First-principles data

crystal; symmetry; system; functional; remark; result; experiment
CaYS2 (calcium yttrium sulfide); R-3m, no. 166; -; DFT-r2SCAN; -; magnetization M 0.00 μ_B/atom; -
HgBe12S13 (mercury beryllium sulfide); R3, no. 146; -; DFT-r2SCAN; -; cell volume per atom 15.2 A^3/atom; -
CuAlS2 (dopant: Zn, doping density: 10^18/cm³, growth: 400 °C at anion share 1 and Cu share 1); -; -; VASP (PBEsol); -; "acceptor energy level 0.215 eV; supersaturation Δμ -0.364 eV"; -
yttrium oxyfluoride (YOF); P-3m1, no. 164; -; DFT-r2SCAN; -; computed electronic band gap 5.42 eV; YOF (R-3m): band gap 7.2 eV (powder)
Pt; Fm-3m; no spin; DFT-r2SCAN; -; cell volume per atom 15.3 A^3/atom; Pt (Fm-3m): volume 15.08 Å³/atom (diffraction)
Ti(HPO3)2; P-3m1, no. 164; -; r2SCAN+rVV10; -; cell volume per atom 11.3 A^3/atom; -
Rb4CuCl5 (rubidium copper chloride); C2/m, no. 12; -; r2SCAN+rVV10; -; "stabilisation energy of the self-trapped hole relative to the delocalised hole 1.99 eV; STH level depth 2.93 eV"; -
maricite-type AgMgVO4; -; -; r2SCANh; -; "computed smallest valence-to-conduction band separation at the same k-point 3.68 eV; volumetric mass density 4.92 g/cm3"; -
cadmium metastannate (CdSnO3); Pnma, no. 62; H interstitial defect; a hydrogen-like model (on r2SCAN's band mass); -; "min(E_T − E_V, E_C − E_T) for the deepest defect level 0.01 eV; donor level of interstitial hydrogen below the conduction-band minimum 0.01 eV"; -
CsGaS2-mC16; C2/c, no. 15; -; DD-r2SCANH with spin-orbit coupling; -; difference between the lowest direct and fundamental band gaps (E_dir − E_g) in DD-r2SCANH 0.02 eV; -
Heusler Ni2ZrGa; Fm-3m; -; DFT-r2SCAN; -; magnetization M 0.00 μ_B/atom; -
Ce-Pt-Ga compound CePtGa2; Cmcm, no. 63; -; DFT-r2SCAN; -; "largest site-resolved magnetic moment 0.81 μ_B; net magnetization 0.00 T; magnitude of the spin polarisation P at the Fermi energy 0.0 %; energy of the lowest non-ferromagnetic order relative to the ferromagnetic state -8 meV per magnetic atom"; -
NaLuO2 (sodium lutetium oxide); I41/amd, no. 141; -; DFT-r2SCAN; -; "hydrogenic donor binding energy 22.91 meV; orbit radius of a donor electron in the hydrogenic model 17.2 angstrom; total (electronic + ionic) dielectric constant ε_0 for screening of a point charge 18.2"; -
rubidium diuranate (Rb2U2O7); P21/c, no. 14; -; DFT-HSE06; -; computed smallest valence-to-conduction band separation at the same k-point 3.64 eV; -
Gd-Pt compound Gd5Pt3; P63/mcm, no. 193; -; DFT-r2SCAN; -; computed electronic band gap 0.00 eV; -
aluminum-doped 4H-SiC with a doping concentration of 10^18 cm⁻³, grown at 1525 °C and anion share 1; -; -; our DFT code (r2SCAN); in holes, at the solubility limit; log10 of the doping limit in cm⁻³ 19.35; -
Y7Sn3C2 (yttrium tin carbide); I4/mmm, no. 139; -; DFT-r2SCAN; -; magnetization M 0.00 μ_B/atom; -
thorium nitride iodide (ThNI); R-3m, no. 166; (0001) facet; HSE06, with the vacuum from r2SCAN+rVV10; -; "HSE06 depth of the valence band maximum below the vacuum level 6.53 eV; HSE06 electron affinity 3.77 eV"; -
WSe2 grown at 1100 °C (anion share 0.6) with Nb at a doping level of 10^20.65 cm⁻³; -; -; VASP (PBEsol with hybrid band edges); in holes, at the solubility limit; log10 of the doping limit in cm⁻³ 20.86; -
MgZn2N2 (magnesium zinc nitride); Pmma, no. 51; -; DFT-r2SCAN; -; magnetization M 0.00 μ_B/atom; -
MgSnI4 (magnesium tin iodide); P-3m1, no. 164; (0001) facet; r2SCAN+rVV10; -; "VBM depth below vacuum (semi-local functional) 5.64 eV; semilocal EA 3.22 eV"; -
vacancy on a threefold site of HfO2 at a relative chemical potential Δμ(O) of −2 eV; -; -; DFT-HSE06; -; "first-electron trap depth 2.10 eV; relaxation energy for the first trapped electron 1.28 eV; defect correlation energy U 0.515 eV; binding energy (BE) 0.000 eV"; -
Nb4FeP (niobium iron phosphide); P4/mcc, no. 124; -; DFT-r2SCAN; -; "volumetric mass density 8.02 g/cm3; formation energy ΔE_cp relative to the most competing phases 131 meV per atom; cohesion energy 5.99 eV atom⁻¹; N(E_F) 0.80 per eV per atom"; -
NaMoSbO6; Ima2, no. 46; element: Na, temperature: 600, vacancies: 2; PET-MAD, by classical dynamics; an upper limit; "log10 of the Na tracer diffusion coefficient (or its upper bound) at 600 K with 2% Na vacancies, from MD with a universal interatomic potential -7.24 cm²/s; log σ_ion (or upper bound) for Na from uMLIP MD at T = 600 K and 2% Na-site vacancy concentration -2.90 S/cm"; -